Computed values

compound  symmetry  system  functional  remark  result  measured
NiO  Fm-3m  -  GGA-PBE  not the ground state; doubtful  maximum spin magnetic moment on a single atom 1.463 μ_B; isotropic Poisson ratio (VRH) 0.364; longitudinal wave velocity of the polycrystalline aggregate 5.959 km/s; polycrystalline transverse sound velocity 2.751 km/s; Debye temperature derived from elastic moduli 437.9 K  ordered moment = 1.77 μB (rocksalt (cubic), antiferromagnetic, for Ni), Poisson's ratio = 0.28 (single crystal, 298 K), longitudinal speed of sound = 6.58 km/s (298 K), transverse speed of sound = 3.68 km/s (293 K), Debye temperature = 578 K (NaCl type, from elastic constants)
Ba2MnMoO6  Fm-3m  +3% biaxial strain in the (001) plane  HSE  -  maximum spin magnetic moment on a single atom 4.469 μ_B  unstrained Ba2MnMoO6 (Fm-3m): ordered moment = 3.87 μB (for Mn, 1.5 K, neutron powder diffraction)
CrO$_{6}$Ta$_{2}$  P4$_{2}$/mnm  -  PBE+U  -  maximum spin magnetic moment on a single atom 3.690 μ_B  -
C$_{2}$CaCoO$_{6}$  R-3  -  r²SCAN  -  maximum spin magnetic moment on a single atom 2.720 μ_B  -
GeMnTe$_{4}$Tl$_{2}$  I-42m  +2.4% isotropic strain within the (001) plane  RPBE  -  maximum spin magnetic moment on a single atom 4.430 μ_B  -
CrKO$_{3}$Tl  Cmcm  -  PBE+U  -  maximum spin magnetic moment on a single atom 2.040 μ_B  -
Rb3B2V3O12  P31m  -  PBE+U  -  maximum spin magnetic moment on a single atom 0.000 μ_B  -
MnPS$_{3}$  C2/m  [010] axis strained uniaxially by +2.25%  LDA  -  maximum spin magnetic moment on a single atom 4.345 μ_B  unstrained MnPS3 (C2/m): ordered moment = 4.43 μB (for Mn, by neutron diffraction)
MnSe$_{2}$Zn  C2/m  +2% isotropic strain within the (001) plane  PBEsol+U  -  maximum spin magnetic moment on a single atom 4.485 μ_B  -
LiO$_{5}$PV  Aem2  -  PBE+U  -  maximum spin magnetic moment on a single atom 1.060 μ_B  -
MgMnO$_{3}$  I4/mcm  -  GGA-PBE  -  maximum spin magnetic moment on a single atom 2.527 μ_B  MgMnO3 (R-3): ordered moment = 2.527 μB (for Mn, 3 K, powder neutron diffraction)
tetragonal scheelite BiO$_{4}$V  -  -  r²SCAN  -  maximum spin magnetic moment on a single atom 0.000 μ_B  -
alpha-MnNaO$_{2}$  C2/m  -  PBE+U  not the ground state  maximum spin magnetic moment on a single atom 3.798 μ_B  ordered moment = 2.92 μB (for Mn)
MnFeIr2O6  C2/m  -  PBE+U  -  maximum spin magnetic moment on a single atom 4.580 μ_B  -
C$_{6}$Co$_{12}$Eu  R-3m  -  PBE+U  -  maximum spin magnetic moment on a single atom 6.700 μ_B  -
InMn$_{2}$NaS$_{4}$  I-42m  -  PBE+U  -  maximum spin magnetic moment on a single atom 4.522 μ_B  -
FeNbO$_{6}$Pb$_{2}$  Fm-3m  collinear AFM, moments changing sign from one (111) plane to the next  HSE  -  maximum spin magnetic moment on a single atom 4.221 μ_B  PbFe0.5Nb0.5O3 (alloy, rhombohedral perovskite, R3): ordered moment = 2.55 μB (polycrystal, for Fe, 4.2 K, neutron diffraction)
InMo$_{4}$Se$_{8}$  F-43m  -  GGA-PBE  -  maximum spin magnetic moment on a single atom 0.247 μ_B  -
CdCl$_{4}$Cu  I-4  -  GGA-PBEsol  -  maximum spin magnetic moment on a single atom 0.496 μ_B  -
Cu6CrMn2F18  P-3m1  -  r²SCAN  -  maximum spin magnetic moment on a single atom 4.480 μ_B  -
GdGa2AlO6  R3  +1.5% uniaxial strain along [0001]  HSE  -  maximum spin magnetic moment on a single atom 6.844 μ_B  -
Cr$_{4}$MgNiO$_{8}$  F-43m  +3.6% equibiaxial strain in (111), other strain components zero  GGA-PBE  -  maximum spin magnetic moment on a single atom 2.840 μ_B  -
HfVTi2O8  P422  -  GGA-PBE  -  maximum spin magnetic moment on a single atom 0.918 μ_B  -
GeO$_{6}$ReSr$_{2}$  P-3m1  -  GGA-PBEsol  not the ground state; doubtful  maximum spin magnetic moment on a single atom 1.214 μ_B  -
CoNiBr4  -  sheet  WC  -  maximum spin magnetic moment on a single atom 2.426 μ_B  -
ClINi  R3m  under 4 GPa  B3LYP  -  maximum spin magnetic moment on a single atom 1.445 μ_B  -
MgMn2Se3  Cmcm  +3% biaxial strain in the (001) plane  mBJ  -  maximum spin magnetic moment on a single atom 4.317 μ_B  -
CoO$_{4}$SiZn  Imma  -2% isotropic strain within the (100) plane  GGA-PBEsol  -  maximum spin magnetic moment on a single atom 2.473 μ_B; E$_{strain}$ 9.593 meV/atom; direction-averaged in-plane stress σ$_{ip}$ (positive for tension) -7.752 GPa  -
F$_{6}$K$_{2}$NiRb  I4/m  -  PBE+U  -  maximum spin magnetic moment on a single atom 2.310 μ_B  -
CuGd$_{2}$O$_{4}$  I4/mmm  -  WC  -  maximum spin magnetic moment on a single atom 6.896 μ_B  -
CrInO$_{3}$  R3c  +2% equibiaxial strain in (11-20), other strain components zero  GGA-PBE  -  maximum spin magnetic moment on a single atom 2.724 μ_B; E$_{strain}$ 9.747 meV/atom; direction-averaged in-plane stress σ$_{ip}$ (positive for tension) 6.994 GPa  CrInO3 (Pnma): ordered moment = 2.5 μB (for Cr, at 1.5 K, by neutron diffraction, on a polycrystal)
BaLuMn2O5  P4/nmm  -  PBE+U  -  maximum spin magnetic moment on a single atom 4.380 μ_B  -